DFT (r2SCAN) run on SrHfPt (space group P4/nmm) finished: ε′(633 nm) = 3.9, Im(ε) at 633 nm = 19
r²SCAN+rVV10 run on Sn₃TeSeS (space group P2₁/m) finished: hole density-of-states effective mass = 0.62 m0, effective valence band density of states (300 K) = 1.2e+19 cm^-3, energy separation ΔE to the next valence band = 0.09 eV
DFT (r2SCAN) run on ThPa₂O₆ (space group P-3m1) finished: ε′(633 nm) = 1.3, Im(ε) at 633 nm = 1.7
r²SCAN+rVV10 run on GeSe (germanium(II) selenide) (space group R-3m) finished: shear modulus = 21.8 GPa, modulus of elasticity = 53.5 GPa, Poisson's ratio σ = 0.23, density = 5.30 g/cm3, bulk modulus = 23.7 GPa, universal anisotropy = 4.4 [lab value: GeSe (Pnma): bulk modulus 37.9 GPa; GeSe (orthorhombic, Pnma): density 5.6 g/cm³ (298 K)]
r²SCAN+U run on CaBi2FeO6 (space group R3) finished: modulus of the Fe atomic spin moment with SO coupling = 3.94 Bohr magnetons
DFT (r2SCAN) run on CaLaSn₂ (space group Amm2) finished: unscreened free-carrier plasma energy ħω_p = 2.48 eV, smallest principal value of unscreened ħω_p = 1.53 eV, lowest volume plasmon energy Ep = 12.41 eV, solar absorptivity of the opaque material = 54 %, visible transmittance T_vis at a film thickness of 10 nm = 31 %, width of the photon-energy range with hyperbolic dispersion = 0.00 eV
DFT (r2SCAN) run on Zr6BP2 (space group P-62m) finished: ε2 at 3 eV excluding the intraband (Drude) term = 12, ε2 at 5 eV excluding the intraband (Drude) term = 11
DFT (r2SCAN) run on Si (elemental silicon) (space group P2₁/m) finished: average Bader volume per Si atom = 20.8 Å³
DFT (r2SCAN) run on Li6LaPd2 (space group P4/mmm) finished: ε2 at 3 eV excluding the intraband (Drude) term = 4.9, ε2 at 5 eV excluding the intraband (Drude) term = 3.9
hybrid DFT (HSE06) run on TlGdMnS₃ (space group Cmcm) finished: computed band-gap energy = 2.76 eV
DFT (r2SCAN) run on LaMgNi₈B₂ (space group P6/mmm) finished: width of the photon-energy range with hyperbolic dispersion = 0.00 eV, mean imaginary part of the interband dielectric function from 800 to 2500 nm = 49
DFT (r2SCAN) run on MnNiZn₂ (space group I4/mmm) finished: shear modulus = 40.0 GPa, modulus of elasticity = 108 GPa, Poisson's ratio σ = 0.35, density = 7.96 g/cm3, bulk modulus = 113 GPa, universal anisotropy = 7.8
DFT (r2SCAN) run on YCu6Ga4 (space group P-6m2) finished: colour parameter L* = 83, a* value = 0.00, b* coordinate in CIELAB colour space = 8, colour coordinate C* (CIELAB) = 8
DFT (r2SCAN) run on V₄GaSiN₂ (space group P-6m2) finished: formation energy = -0.85 eV atom⁻¹
DFT (r2SCAN) run on Sr₂Zn₂Ga₃ (space group C2/m) finished: main component Vzz of the EFG tensor at Sr = -2.15 ×10²¹ V/m², Sr-site field-gradient asymmetry parameter = 0.81, Sr quadrupolar coupling constant CQ (absolute value) = 15.9 MHz, highest nuclear quadrupole resonance frequency of strontium = 2.50 MHz, main component Vzz of the EFG tensor at Zn = 4.45 ×10²¹ V/m², Zn-site field-gradient asymmetry parameter = 0.92
r²SCAN+U+rVV10 run on Cd₃MnI₈ (space group R-3m) finished: modulus of the Mn atomic spin moment with SO coupling = 4.64 Bohr magnetons